zinc metatitanate (Pna2_1) / r2SCAN / computed smallest direct gap: 3.196 eV; vs observed: ZnTiO3 (R-3): band gap 3.1 eV
24R-silicon carbide, uniaxially strained by +1.5% along [11-20] / PBE / electron effective mass: 0.43 electron masses; vs observed: unstrained SiC (α, P63mc): electron mass 0.6 m_e (averaged effective mass)
NaBiS2 (Fddd) / MACE-MPA-0 (machine-learned potential) / volume: 24 Å³ per atom
WMoS3Se (P3m1) / LDA / computed band gap: 0.7 eV
InAl3 (P-6m2) / LDA (remark: doubtful) / density of states within about 0.2 eV of the Fermi level: 0.427 states/eV per atom / mean Fermi velocity: 11.69 10⁵ m/s
CdBe4S5 (R3m) / PET-OMAD-S (machine-learned potential) / volume: 16 Å³ per atom
tungsten triselenide (P4/ncc), (001) biaxial strain, ε = -0.5% / GFN1-xTB (tight binding) (remark: doubtful: it relaxed to a cell whose proportions differ from the given one's by over 8%) / hole mass (harmonic mean over directions): 0.985 m_e / energy relative to the unstrained cell: 0.445 meV/atom / mean in-plane stress, positive in tension: -0.539 GPa
B2 CoFe / AM05 (remark: doubtful: it includes the strain energy of another functional's geometry) / energy relative to the CuPt type structure: -110.3 meV/atom
CuGaF4 (R-3m) / LDA / magnetic moment: 0.0 μB per atom
BiSbS3 (C2), (001) biaxial strain, ε = +3% / HSE06@PBE / computed smallest direct gap: 1.968 eV
FeCoPt (I4mm) / PBEsol / volume: 12 Å³ per atom
In2B3N3As2 (Cm), under 5 GPa / PET-OMAD-S (machine-learned potential) / volume: 13 Å³ per atom
lutetium tantalate (Pc) / PBE / shortest distance from Ta to another atom: 1.910 Å
V2GeSn (R3m) / PBEsol / density: 6.555 g/cm³ / mean distance to the nearest neighbour: 2.406 Å / lattice constant a: 4.482 Å / lattice constant c: 12.81 Å / mean distance from the V site to its 4 nearest neighbours: 2.521 Å
MoSiC2 (P3m1) / PBEsol / formation energy: 0.2 eV per atom
Nb2CN (P4/mmm), strained +0.75% in shear between [110] and [001] / PBEsol / mean distance to the nearest neighbour: 2.206 Å / shortest distance from N to its first shell of neighbours: 2.206 Å / longest distance from N to its first shell of neighbours: 2.207 Å
W15Co (Pm-3m) / EAM (force field) / lowest optical phonon at the zone centre (negative if imaginary): 118.2 cm⁻¹
wolframite indium tantalate (P2/c) / r2SCAN / electron effective mass: 1.05 electron masses
MgZnSn2O6 (R3), under 8 GPa / PBEsol / volume: 11 Å³ per atom
bcc niobium / GFN1-xTB (tight binding) / volume: 19 Å³ per atom; vs observed: volume 17.98 Å³/atom (diffraction)
HfZrSi4 (F222) / PBE / density: 6.443 g/cm³ / mean distance to the nearest neighbour: 2.654 Å / lattice constant a: 5.080 Å / lattice constant b: 8.644 Å / lattice constant c: 8.970 Å / mean distance from the Zr site to its 10 nearest neighbours: 2.828 Å
NaCl-type ytterbium telluride / PBE (remark: doubtful) / mean distance to the nearest neighbour: 3.175 Å / lattice constant a: 6.349 Å / mean distance from the Te site to its 6 nearest neighbours: 3.175 Å; vs observed: a = 6.353 Å (NaCl type)
W2V2Se3Te5 (P3m1), magnetic ordering: ferromagnetic / PBEsol / magnetic moment: 0.1 μB per atom
WNb3Se7Te (P3m1), +1.5% (0001) biaxial strain, out-of-plane dimension fixed / PBE+D3(BJ) / energy relative to the unstrained cell: 5.053 meV/atom / mean in-plane stress, positive in tension: 2.655 GPa
Zr3Si3N8 (Pm) / PBE / computed band gap: 2.0 eV
LaBiFe2O6 (R3), (0001) biaxial strain, ε = -0.8% / PBEsol (remark: doubtful: the cells may be in different spin or electronic states, so their differences needn't come from the stated change) / volume: 11 Å³ per atom
Ti3MoAl8 (Amm2), uniaxially strained by -1.5% along [100] / EAM (force field) / volume: 17 Å³ per atom
TiCu (P4/mmm) / EAM (force field) / volume: 15 Å³ per atom; vs observed: volume 14.08 Å³/atom (diffraction)
CoNiGeSi (P21), +1% uniaxial strain along [010] / PBEsol / longest distance from Ge to its first shell of neighbours: 2.838 Å / mean transverse strain: -0.334 %
SnSi (Pmma) / PBE / density of states within about 0.2 eV of the Fermi level: 0.141 states/eV per atom
ZrSn3O8 (P2) / mBJ / electron effective mass: 0.41 electron masses
LuWAs3 (R-3c) / PET-MAD-S 1.6 (machine-learned potential) / elastic constant C11: 150.8 GPa / elastic constant C12: 173.8 GPa / elastic constant C13: 71.17 GPa / elastic constant C33: 130.5 GPa / elastic constant C44: 54.51 GPa